crystal; space group; method; remark; result; expt.
trigonal Cs3LiCo2Br8; P-3m1; HSE06; -; largest absolute integrated magnetization in any Co atomic sphere 2.60 Bohr magnetons; -
monoclinic CrV2O6; C2/m; HSE06; -; "largest absolute integrated magnetization in any Cr atomic sphere 2.55 Bohr magnetons; largest absolute integrated magnetization in any V atomic sphere 0.44 Bohr magnetons"; -
orthorhombic CsCdZnF6; Imma; HSE06; -; "largest absolute integrated magnetization in any Zn atomic sphere 0.27 Bohr magnetons; largest absolute integrated magnetization in any F atomic sphere 0.17 Bohr magnetons"; -
monoclinic AgW(PO4)2; C2/m; HSE06; -; largest absolute integrated magnetization in any W atomic sphere 0.45 Bohr magnetons; -
monoclinic Mg(VO)2(PO4)2; C2/m; HSE06; -; largest absolute integrated magnetization in any V atomic sphere 0.71 Bohr magnetons; -
trigonal Cs3Ag2UBr9; P-3m1; HSE06; -; largest absolute integrated magnetization in any U atomic sphere 1.94 Bohr magnetons; -
monoclinic AcH2F6; C2/m; HSE06; -; largest absolute integrated magnetization in any F atomic sphere 0.49 Bohr magnetons; -
monoclinic Na2FeRhO4; P2/m; HSE06; -; "largest absolute integrated magnetization in any Fe atomic sphere 4.06 Bohr magnetons; largest absolute integrated magnetization in any O atomic sphere 0.21 Bohr magnetons"; -
Ca3CoAl4O10; Pca21; HSE06; -; largest absolute integrated magnetization in any Co atomic sphere 2.46 Bohr magnetons; -
double perovskite Sr2CrSbO6; C2/m; HSE06; -; largest absolute integrated magnetization in any Cr atomic sphere 2.46 Bohr magnetons; Sr2CrSbO6 (P-1): ordered moment 2.368 μB (for Cr, 2 K, neutron powder diffraction)
monoclinic Be2CoCl6; C2/c; HSE06; -; largest absolute integrated magnetization in any Co atomic sphere 2.62 Bohr magnetons; -
Sm3ReO7; Amm2; HSE06; 4f moments left out; largest absolute integrated magnetization in any Re atomic sphere 0.86 Bohr magnetons; -
triclinic C13H14CuN4O2S; P-1; HSE06; -; largest absolute integrated magnetization in any Cu atomic sphere 0.64 Bohr magnetons; -
Ba2CoF6; I4/mmm; HSE06; -; largest absolute integrated magnetization in any Co atomic sphere 2.60 Bohr magnetons; -
Rb2TlPbF6; C2; HSE06; -; largest absolute integrated magnetization in any Tl atomic sphere 0.23 Bohr magnetons; -
Ni3Nb(PO4)4; Pm; HSE06; -; "largest absolute integrated magnetization in any Ni atomic sphere 1.72 Bohr magnetons; largest absolute integrated magnetization in any O atomic sphere 0.22 Bohr magnetons"; -
K3V2Cl7; I4/mmm; HSE06; -; largest absolute integrated magnetization in any V atomic sphere 2.48 Bohr magnetons; -
tetragonal SrMg30MnO32; P4/mmm; HSE06; -; largest absolute integrated magnetization in any Mn atomic sphere 4.20 Bohr magnetons; -
monoclinic Ga2AlVO6; C2/c; HSE06; -; largest absolute integrated magnetization in any V atomic sphere 1.50 Bohr magnetons; -
tetragonal FeHfSbO6; P4_2nm; HSE06; -; largest absolute integrated magnetization in any Fe atomic sphere 4.10 Bohr magnetons; -
monoclinic Fe3TeO8; P2; HSE06; -; "largest absolute integrated magnetization in any Fe atomic sphere 4.01 Bohr magnetons; largest absolute integrated magnetization in any O atomic sphere 0.12 Bohr magnetons"; -
trigonal BaSrVF6; P-31c; HSE06; -; largest absolute integrated magnetization in any V atomic sphere 2.29 Bohr magnetons; -
TlBa2Ca3Cu4O11; Pmm2; HSE06; -; largest absolute integrated magnetization in any Cu atomic sphere 0.61 Bohr magnetons; -
triclinic MgMn2(PO4)2F2; P-1; HSE06; -; largest absolute integrated magnetization in any Mn atomic sphere 3.38 Bohr magnetons; -